Calculated properties

Crystal, Space group, System, observed, Method, Remark, Result
rock-salt rubidium chloride, -, -, volume 35.60 Å³/atom (diffraction), MS2, -, average volume per atom 36.0 Å3/atom
ZnHgSSe, "R3m, rhombohedral", +2% axial strain in the [11-20] direction, -, PBEsol, doubtful: the gap is so narrow that the bands may be crossed or inverted, calculated direct band gap 0.123 eV
La2NP, "R-3m, rhombohedral", -1.5% isotropic strain within the (0001) plane, -, vdW-DF2, doubtful, average DOS within approximately ±0.2 eV of the Fermi level 0.075 states/eV per atom
Sc2CS, "P3m1, trigonal", -0.75% isotropic strain within the (0001) plane, -, PBE, -, lattice constant a 3.774 Å; unit-cell parameter c 6.449 Å; ρ 2.797 g/cm^3; mean distance to the closest neighbouring atom 2.208 Å; min. C–1NN distance 2.051 Å; largest C–ligand distance in the first coordination shell 2.253 Å
BiVAs2Cl2, "Pm, monoclinic", at the lattice parameters of LuVAs2Cl2, -, PBE, -, calculated VBM–CBM gap 0.00 eV
BaCaSn2O6, P4/mmm, -, -, MACE-MPA-0+D3(BJ) (machine-learned potential), without LO-TO splitting, ω_max(Γ) 774 cm⁻¹
rock-salt indium(III) nitride, -, -0.75% isotropic strain within the (001) plane, -, GFN1-xTB (tight binding), -, total energy per atom referenced to zero strain 1.409 meV/atom; average of the two in-plane principal stresses (tension taken as positive) -2.470 GPa
silicon carbide, "R-3m, rhombohedral", +0.8% axial strain in the [11-20] direction, -, AM05, -, total energy per atom referenced to zero strain 0.948 meV/atom; uniaxial tensile stress (negative in compression) 3.448 GPa
L12 AuAg3, Pm-3m, -, -, PET-OMAD-S (machine-learned potential), -, average volume per atom 16.6 Å3/atom
Mg2CdPI2Cl, "P4/mmm, tetragonal", -1% axial strain in the [001] direction, -, PBE, -, average volume per atom 26.8 Å3/atom
Ge2SbGaTe5, "P3m1, trigonal", +3% isotropic strain within the (0001) plane, -, rev-vdW-DF2, -, total energy per atom referenced to zero strain 9.356 meV/atom; average of the two in-plane principal stresses (tension taken as positive) 1.722 GPa
argutite (germania), -, 7.5 GPa, "GeO2 (rutile, P42/mnm) at ambient pressure: band gap 4.68 eV", GW (G0W0 from LDA), -, calculated direct band gap 4.150 eV
Cd3Zn3STe5, "Cm, monoclinic", -0.5% isotropic strain within the (001) plane, -, LDA, -, average volume per atom 28.5 Å3/atom
Cd2HgZn3Te6, "P3m1, trigonal", "P3m1-ordered, unlike-pair fraction 30%", -, HSE06@PBE, -, calculated VBM–CBM gap 1.16 eV
CuMnAs, Pmm2, -, -, PBEsol, -, lattice constant a 3.625 Å; lattice parameter b 3.742 Å; unit-cell parameter c 6.041 Å; ρ 7.838 g/cm^3; mean distance to the closest neighbouring atom 2.442 Å; min. As–1NN distance 2.418 Å
InAlPAs, "R3m, rhombohedral", -, -, GW (G0W0 from PBE), -, calculated direct band gap 1.520 eV